* GeSi₇ [P4̄3m], temperature: 300: Boltzmann equation in the hybrid HSE06 mean lattice thermal conductivity at 300 K by the Boltzmann equation in HSE06 70.88 W/(m K), lattice thermal conductivity in its worst direction at 300 K by the Boltzmann equation in HSE06 70.88 W/(m K), ratio of the best direction's lattice thermal conductivity to the worst's at 300 K by the Boltzmann equation in HSE06 1.00, mean width of the phonons, as a share of their frequency, at 300 K by the Boltzmann equation in HSE06 0.30 %, share of the lattice thermal conductivity that is tunnelling between modes at 300 K by the Boltzmann equation in HSE06 0.00 %
* Ag₃TaSe₄ [P4̄3m]: r2SCAN electronic permittivity by r2SCAN 5.17
* Ti(SeO₃)₂ [P2₁/c]: r2SCAN density 3.94 g/cm³, energy above competing phases -55 meV/atom, cohesive energy 4.61 eV/atom
* ZrOS [P213]: Boltzmann equation in r2SCAN+rVV10 share of the lattice thermal conductivity that is tunnelling between modes at 300 K by the Boltzmann equation in r2SCAN 1.80 %, ratio of the best direction's lattice thermal conductivity to the worst's at 300 K by the Boltzmann equation in r2SCAN 1.00, lattice thermal conductivity in its worst direction at 300 K by the Boltzmann equation in r2SCAN 9.58 W/(m K), mean width of the phonons, as a share of their frequency, at 300 K by the Boltzmann equation in r2SCAN 0.72 %, mean lattice thermal conductivity in r2SCAN with dispersion forces at 300 K 9.58 W/(m K)
* Cd₃PI₃ [Pm]: r2SCAN formation energy -0.55 eV/atom
* In₄SnSe₄ [Pa3̄]: r2SCAN volume 29.9 Å³/atom
* Ba3IrO6 [C2/m]: r2SCAN net magnetic moment 0.00 μB/atom
* NiZnGa [P4₂/mmc]: PBEsol with the coupling to phonons Sommerfeld coefficient γ 3.40 mJ/(mol K²)
* PdCd₂In [P6₃cm], nonmagnetic calculation: r2SCAN calculated band gap 0.00 eV
* Tl₃SbBr₆ [P2₁/c]: an independent-particle absorption spectrum (r2SCAN, shifted to HSE06's gap) calculated height of the onset of absorption above the band gap 0.13 eV, birefringence at 589 nm 0.116, refractive index at 589 nm 2.50
* Ti2CN [Imma]: PBEsol density 5.28 g/cm³, states at Fermi level 0.30 per eV per atom
* ZrGeO₄ [I4₁/a]: r2SCANh volume 10.4 Å³/atom; vs measured: volume 10.41 Å³/atom (diffraction)
* CaNiSi3 [I4mm]: r2SCAN net magnetic moment 0.00 μB/atom
* LaCu₂Ga₅ [Immm]: r2SCAN formation energy -0.38 eV/atom
* orthorhombic CrB: r2SCAN formation energy -0.42 eV/atom; vs measured: formation enthalpy -75.4 kJ/mol, or -0.391 eV/atom (orthorhombic)
* Ca4SiAs [P4/mmm]: phonons alone in r2SCAN, at 300 K mean free path of electrons at 300 K in r2SCAN, with any correction for spin-orbit coupling 6.1 nm, phonon-limited resistivity at 300 K in r2SCAN, with any correction for spin-orbit coupling 54.15 μΩ cm